Computed values

formula & symmetry & case & theory & result & observed \\
\hline
MnF4 & P43212 & - & r2SCAN+U & shear modulus of elasticity 3 GPa; modulus of elasticity 6 GPa & - \\
NaBeH$_{3}$ & C2/m & - & hybrid DFT (HSE06) & mean atomic volume 12 Å³/atom & - \\
KCdSb & P6$_{3}$/mmc & - & hybrid DFT (HSE06) & calculated lowest direct bandgap 0.83 eV & - \\
CuAlO$_{2}$ (copper aluminum dioxide) & Fd$\bar{3}$m & - & DFT (r2SCAN) & mean atomic volume 9 Å³/atom & CuAlO2 (R-3m): volume 10.04 Å³/atom (diffraction) \\
rhombohedral AlB$_{2}$BiO$_{6}$ & R-3c & - & DFT (r2SCAN) & mean atomic volume 10 Å³/atom & - \\
SrGeO3 & Pm-3m & - & r2SCAN with independent particles and r2SCAN's gap & electronic contribution to the relative permittivity at the independent-particle level 4.26; spread in the absorption edge across light polarizations 0.00 eV & - \\
ScTaTcCo & F$\bar{4}$3m & - & DFT (r2SCAN) & mean atomic volume 15 Å³/atom & - \\
Th$_{3}$Si$_{2}$ & P4/mbm & - & r2SCAN, from the optical spectrum & intraband plasma energy ħω_p 3.27 eV & - \\
V$_{2}$CuSi$_{2}$ & Immm & - & DFT (r2SCAN) & net spin moment 0.0 μ_B/atom & - \\
Li$_{2}$MgGeO$_{4}$ (lithium magnesium germanate) & P4$_{1}$22 & - & DFT (r2SCAN) & electronic contribution to the dielectric constant 3.28; lowest optical phonon frequency at Γ 149 1/cm; highest phonon frequency at Γ with the non-analytical term correction 773 1/cm; lowest IR-active phonon frequency 149 1/cm; static birefringence 1.55 & - \\
Rh$_{2}$In$_{9}$ & P2$_{1}$/c & - & r2SCAN, from the optical spectrum & intraband plasma energy ħω_p 3.38 eV & - \\
Ta$_{3}$GaB$_{4}$ & P$\bar{6}$m2 & - & DFT (r2SCAN) & logarithmic moment ω$_{log}$ of the Eliashberg spectral function at the r2SCAN level 26.4 meV; London magnetic penetration depth of the defect-free crystal from r2SCAN 39 nm; clean-limit coherence length (r2SCAN) 827 nm; λ⟨ω²⟩ (r2SCAN) 888 meV² & - \\
Cd3SnSe5 & C222 & - & DFT (r2SCAN) & electronic part of the relative permittivity at the r²SCAN level 6.57 & - \\
Ca$_{2}$Pb (dicalcium plumbide) & P6$_{3}$/mmc & - & HSE06 with spin-orbit coupling & HSE06 band gap including spin–orbit coupling 0.00 eV; E$_{inv}$ (HSE06, negative for inverted bands) -1.43 eV & - \\
Sn$_{2}$SeS & Pmn2$_{1}$ & - & DFT (r2SCAN) & calculated Kane parameter E$_{p}$ for the transition across the lowest direct bandgap 2.64 eV; calculated optical absorption edge minus bandgap 0.40 eV & - \\
Hf$_{2}$ZrGeO$_{8}$ & I$\bar{4}$ & temperature: 300 & Boltzmann equation in PET-MAD (on a structure that the potential relaxed and DFT didn't) & Λ at κ$_{cum}$/κ$_{L}$ = 0.5 (MLP-based phonon BTE, 300 K) 11.7 nm & - \\
Fe2SeS2 & Imm2 & - & r2SCAN+rVV10 & net spin moment 0.0 μ_B/atom & - \\
Ag$_{3}$V$_{5}$O$_{14}$ & P31m & - & DFT (r2SCAN) & mean atomic volume 14 Å³/atom & - \\
ScBeSi & P$\bar{6}$m2 & - & anisotropic Eliashberg theory in PBEsol & anisotropic Eliashberg T$_{c}$ 0.0 K & - \\
ZnSb$_{2}$O$_{3}$Cl$_{2}$ & Pnma & - & r2SCAN+rVV10 & mean atomic volume 19 Å³/atom & volume 19.29 Å³/atom (298 K, diffraction) \\
NaBrCl4 & I4/mcm & - & DFT (r2SCAN) & ΔH$_{f}$ -0.7 eV/atom & - \\
Y$_{2}$UO$_{6}$ & P$\bar{3}$m1 & - & hybrid DFT (HSE06) & calculated lowest direct bandgap 3.46 eV & - \\
K$_{2}$LiVO$_{4}$ & P2$_{1}$/m & - & DFT (r2SCAN) & net spin moment 0.0 μ_B/atom & - \\
Cd$_{2}$PI & I$\bar{4}$2d & - & evGW0 from r2SCAN & minimum vertical QP gap in eigenvalue-only self-consistent GW with fixed W (evGW0) 2.36 eV & - \\